Formula  Space group  Case  experiment  Method  Remark  Result
Cd2SeTe  R-3m  -  -  LDA  -  heat of formation -0.34 eV/atom
Na2MgSn  P63/mmc  -  -  MACE-MPA-0 (machine-learned potential)  -  heat of formation -0.20 eV/atom
cubic ZnS  -  -  volume 19.84 Å³/atom (diffraction)  PET-OMAD-S+D3(BJ) (machine-learned potential)  -  average volume per atom 18.7 Å³/atom
B2 CuZn  -  -  volume 12.77 Å³/atom (diffraction)  PET-OMat-S (machine-learned potential)  -  average volume per atom 13.0 Å³/atom
YGaAl2N4  Pmm2  -  -  PBEsol  doubtful: the gap is so narrow that the bands may be inverted  mh* (harmonic average over directions) 0.410 m0
HfSnS4  P-3m1  -0.8% (0001) biaxial strain  -  PBE+D3(BJ)  -  strain energy Es 1.522 meV per atom; mean in-plane stress (negative in compression) -1.331 GPa
CdSe  P63/mmc  -  CdSe (P63mc): shear modulus 15 GPa (polycrystal, 298 K), Young's modulus 50 GPa  PBE+D3(BJ)  -  G_VRH 13.34 GPa; Young's modulus E in the Hill approximation 36.94 GPa; energy per atom referenced to the P3221 structure 39.62 meV per atom
TiTa  Cmmm  -1.2% [100] uniaxial strain  -  CHGNet 0.3.0 (machine-learned potential)  without LO-TO splitting  ω_max(Γ) 148 1/cm
Ti6Co3Al7  Pmm2  -  -  MACE-MPA-0 (machine-learned potential)  -  average volume per atom 14.7 Å³/atom
VO2Br  P4/mmm  on the lattice of TaO2Br  -  PBEsol  -  magnetization M 0.00 Bohr magnetons per atom
4H diamond (C)  P63/mmc  -  -  LDA  -  lowest zone-centre optic mode frequency (negative when imaginary) 391.6 1/cm
InGa3AlSb5  Imm2  -2.4% (001) biaxial strain  -  PBE+D4  doubtful  strain energy Es 8.974 meV per atom